Computed values

## Hf₂GeAs₃ [P4̄m2, #115]
PET-MAD-S 1.6 (machine-learned potential) results
formation energy: -0.78 eV/atom

## Ba6Zn2GaIn3 [Immm]
HSE06 hybrid DFT results
formation energy: -0.32 eV/atom

## W₅Se₈Te₂ [P3m1, #156]
r2SCAN+rVV10 results
formation energy: -0.23 eV/atom

## Rb₂SnBrI₃ [I4mm, #107]
PET-OMat-S (machine-learned potential) results
formation energy: -1.24 eV/atom

## Lu4Sn3PbO14 [R-3m]
DFT (PBEsol) results
formation energy: -2.51 eV/atom

## Mg₄Hf₄Cu₃AgCd₄ [P4̄3m, #215]
optB88-vdW results
remark: doubtful: it includes the strain energy of another functional's geometry
formation energy: -0.04 eV/atom

## Rh₄PdSi₂ [R3̄m, #166]
r2SCAN meta-GGA results
formation energy: -0.51 eV/atom

## TaWSi [P6̄2m, #189]
r2SCAN meta-GGA results
formation energy: -0.44 eV/atom

## CsUF6 [R-3]
HSE06 hybrid DFT results
formation energy: -3.74 eV/atom
measured: formation enthalpy -2739 kJ/mol, or -3.549 eV/atom (298.15 K, solution calorimetry)

## NaTlZn2P2 [P-3m1]
MS-B86bl results
formation energy: -0.21 eV/atom

## InSbTe₂ [P4/mmm, #123]
DFT (PBEsol) results
formation energy: -0.18 eV/atom

## Mo₂RuNiSi₂ [F4̄3m, #216]
optPBE-vdW results
remark: doubtful: it includes the strain energy of another functional's geometry
formation energy: -0.04 eV/atom

## ZrVNi₂Si₄ [P4mm, #99]
BLYP results
remark: doubtful: it includes the strain energy of another functional's geometry
formation energy: -0.30 eV/atom

## Si₄Se₅S [C2/m, #12]
r2SCAN-L results
remark: doubtful: it includes the strain energy of another functional's geometry
formation energy: -0.11 eV/atom

## Fe3CoPt4 [P4/mmm]
DFT (PBEsol) results
formation energy: -0.17 eV/atom

## Nb₆GaGe [Pm3̄, #200]
AM05 results
remark: doubtful: it includes the strain energy of another functional's geometry
formation energy: -0.27 eV/atom

## TaSiC₂ [P4̄m2, #115]
MS2 results
remark: doubtful: it includes the strain energy of another functional's geometry
formation energy: 0.31 eV/atom

## Co₃FeNi₄ [Cm, #8]
r2SCAN meta-GGA results
remark: doubtful: it includes the strain energy of another functional's geometry
formation energy: -0.02 eV/atom

## BaGe₂Te₃ [P3̄m1, #164]
vdW-DF-cx results
remark: doubtful: it includes the strain energy of another functional's geometry
formation energy: -0.65 eV/atom

## ThCu₂P₂ [P3̄m1, #164]
r2SCAN meta-GGA results
formation energy: -0.88 eV/atom

## Sc₃Ir₂Zn [P4/mmm, #123]
DFT (PBEsol) results
formation energy: -0.82 eV/atom

## Zr₆FeZn₅ [Immm, #71]
DFT-LDA results
remark: doubtful: it includes the strain energy of another functional's geometry
formation energy: -0.28 eV/atom

## Ag₄Sn [C2/m, #12]
MS-PBEl results
formation energy: -0.04 eV/atom

## LaPd₄Al [Cmmm, #65]
PET-OMat-S (machine-learned potential) results
formation energy: -0.87 eV/atom

## Ga2TeSe [P-3m1]
vdW-DF-cx results
formation energy: -0.44 eV/atom

## WRu₂Co [R3̄m, #166]
r2SCAN meta-GGA results
formation energy: 0.21 eV/atom

## Bi₂InS₄I [C2/m, #12]
WC results
remark: doubtful: it includes the strain energy of another functional's geometry
formation energy: -0.52 eV/atom

## ScHf4Tl5 [P4/mmm]
r2SCAN meta-GGA results
remark: doubtful: it includes the strain energy of another functional's geometry
formation energy: -0.01 eV/atom

## La₄CuAg₂Ga [R3̄m, #166]
DFT (PBEsol) results
formation energy: -0.27 eV/atom

## NiAgAs [F-43m]
r2SCAN meta-GGA results
formation energy: 0.09 eV/atom

## FeMn₅ [P4/mmm, #123]
SevenNet-l3i5 (machine-learned potential) results
formation energy: 0.00 eV/atom

## Al₇PAs₆ [R3m, #160]
r2SCAN meta-GGA results
formation energy: -0.64 eV/atom